{"formula": "Al₅MnAg₈K₂F₂₈", "sg": "P2", "xc": "r²SCAN+rVV10", "atomic volume [Å3/atom]": 12.7}
{"formula": "NbPo2", "sg": "P63/mmc", "case": "no spin", "xc": "r²SCAN+rVV10", "atomic volume [Å3/atom]": 29.3}
{"formula": "Ce₂Tl₂O₇", "sg": "Fd3̄m", "xc": "DFT-r2SCAN", "atomic volume [Å3/atom]": 14.8}
{"formula": "PdMg", "sg": "Pnma", "measured": "PdMg (Pm-3m): volume = 15.19 Å³/atom (diffraction)", "xc": "DFT (LDA)", "atomic volume [Å3/atom]": 15.3}
{"formula": "ErHfN2", "sg": "P63/mmc", "xc": "DFT-r2SCAN", "atomic volume [Å3/atom]": 12.6}
{"formula": "Zn₂Ag₂Li₂GeSiO₈", "sg": "P1", "xc": "DFT-HSE06", "atomic volume [Å3/atom]": 12.0}
{"formula": "Ca2Mg12Mn4Rh9Pd8", "sg": "P-3m1", "xc": "DFT-r2SCAN", "atomic volume [Å3/atom]": 16.2}
{"formula": "Ta₆MgO₁₆", "sg": "Pmm2", "xc": "DFT-r2SCAN", "atomic volume [Å3/atom]": 11.6}
{"formula": "CdPb₃I₈", "sg": "R3̄m", "xc": "r²SCAN+rVV10", "atomic volume [Å3/atom]": 40.5}
{"formula": "Sc2V2C3", "sg": "C2/m", "xc": "DFT-r2SCAN", "atomic volume [Å3/atom]": 12.3}
{"formula": "MgSiTe₃", "sg": "P1̄", "xc": "r²SCAN+rVV10", "atomic volume [Å3/atom]": 29.0}
{"formula": "TaSc₃C₃", "sg": "I4₁32", "xc": "r²SCAN+rVV10", "atomic volume [Å3/atom]": 13.8}